DFT results

Ni replacing Zn in CaZnIn (#157) (sublattice concentration 1/9) was studied in r2SCAN meta-GGA, where its average DOS within approximately ±0.4 eV of the Fermi level equals 0.553 states/eV per atom.

A neutral Cd-on-In antisite defect in spinel CdIn<sub>2</sub>Se<sub>4</sub> (vs. pure elements, 28 atoms/cell) was studied in DFT-LDA (remark: doubtful: it includes the strain energy of another functional's geometry), where its E<sub>f</sub> equals 1.19 eV.

Within vdW-DF3-opt1, a 2D sheet of ordered Sn<sub>0.8</sub>Ge<sub>0.2</sub>SSe (#8) (1L) is found to have a calculated minimum vertical band gap of 0.626 eV.

the Tl<sub>2</sub>CdGeS<sub>4</sub>(100) surface (#121) (t<sub>film</sub> = 11.5 Å) was studied in LAK (remark: doubtful: it includes the strain energy of another functional's geometry), where its surface energy γ equals 0.23 J m⁻².

Within HSE06 hybrid DFT, In<sub>3</sub>BiTe<sub>4</sub> (#59) is found to have an average DOS within approximately ±0.4 eV of the Fermi level of 0.412 states/eV per atom.

Within PET-MAD-S 1.6 (machine-learned potential), the TaIrSi(001) surface (#62) (t<sub>film</sub> = 14.5 Å) is found to have a surface energy γ of 2.91 J m⁻².

Measurements on MgMoO4 (C2/m) find a volume of 13.23 Å³/atom (293 K, diffraction). MgMoO4 (P4/nbm) was studied in MACE-MPA-0+D3(BJ) (machine-learned potential), where its cell volume per atom equals 10.8 Å³ per atom.

the Ti<sub>2</sub>NbCN<sub>2</sub>(001) surface (#139) (t<sub>film</sub> = 12.8 Å) was studied in r2SCAN-L, where its average DOS within approximately ±0.2 eV of the Fermi level equals 0.350 states/eV per atom.

The (100) surface of V3Si2 (P4/mbm) (12.6 Å film) was studied in optB86b-vdW, where its electron work function equals 4.63 eV.

the Rb<sub>2</sub>MgFeH<sub>6</sub>(11-20) surface (#164) (t<sub>film</sub> = 11.9 Å) was studied in DFT (PBEsol), where its E<sub>vac</sub> − E<sub>VBM</sub> equals 2.41 eV.

Within HSE06 hybrid DFT, Mg replacing Na in NaAgF<sub>2</sub> (#166) (sublattice concentration 1/7) (remark: doubtful: it includes the strain energy of another functional's geometry) is found to have a substitutional energy of -1.50 eV.

Within vdW-DF2, Al replacing Sn in HfPd<sub>9</sub>Sn<sub>2</sub> (#123) (sublattice concentration 1/4) is found to have an average DOS within approximately ±0.4 eV of the Fermi level of 0.307 states/eV per atom.

ordered BeSiSb<sub>0.5</sub>As<sub>1.5</sub> (#5) was studied in r2SCAN meta-GGA, where its cell volume per atom equals 20.3 Å³ per atom.

Within DFT (PBEsol), a (101) surface slab of BaRu<sub>2</sub>As<sub>2</sub> (ca. 8 Å thick, in the ordered crystal's own setting) is found to have an average DOS within approximately ±0.2 eV of the Fermi level of 0.984 states/eV per atom.

Within MS0, Na substituting for Mo in Mo3Al2C (P4132) (1 in 12) is found to have an average DOS within approximately ±0.4 eV of the Fermi level of 0.508 states/eV per atom.

As measured, Th3As4 (I-43d) has a band gap of 0.43 eV (experimental value quoted from the Gmelin handbook). Within HSE06 hybrid DFT, Th<sub>3</sub>As<sub>4</sub> (#220) is found to have a calculated largest E<sub>g</sub> near the Fermi energy of 0.612 eV and a calculated energy separation between the highest filled and lowest empty states of 0.612 eV.

Within MACE-MPA-0 (machine-learned potential), neutral H in an interstitial position in SrGeP<sub>2</sub>O<sub>8</sub> (#15) (vs. pure elements, 48 atoms/cell) is found to have an E<sub>f</sub> of 0.15 eV.

The (100) surface of KNa2VSe4 (I-42m) (3.7 Å film) was studied in BEEF-vdW (remark: doubtful: it includes the strain energy of another functional's geometry), where its surface energy γ equals 0.27 J m⁻².

Within r2SCAN meta-GGA, the ordered InP<sub>0.25</sub>As<sub>0.75</sub>(100) surface (#31) (t<sub>film</sub> = 6.4 Å) is found to have an E<sub>vac</sub> − E<sub>VBM</sub> of 5.19 eV.

ordered Mg<sub>0.2</sub>Hg<sub>0.8</sub>Te (#160) was studied in SevenNet-l3i5 (machine-learned potential), where its bulk modulus K equals 33 GPa.

A neutral missing Cu atom (next to 12 Cu) in AgCu<sub>3</sub> (#123) (32-atom supercell, Cu-rich conditions) was studied in r2SCAN meta-GGA, where its E<sub>f</sub> equals 1.07 eV.

The (100) surface of Zn4STe3 (I-42m) (14.7 Å film) was studied in PBEsol+D3 (remark: doubtful: it includes the strain energy of another functional's geometry), where its surface energy γ equals 0.89 J m⁻².

Within HSE06 hybrid DFT, the ordered Hf<sub>0.2</sub>Zr<sub>0.4</sub>Ti<sub>0.4</sub>N(001) surface (#71) (t<sub>film</sub> = 15.6 Å) is found to have a calculated energy gap of 0.00 eV.

Within DFT (PBEsol), C substituting for N in RuN2 (Pnnm) (12.5% C) is found to have an average DOS within approximately ±0.4 eV of the Fermi level of 0.386 states/eV per atom.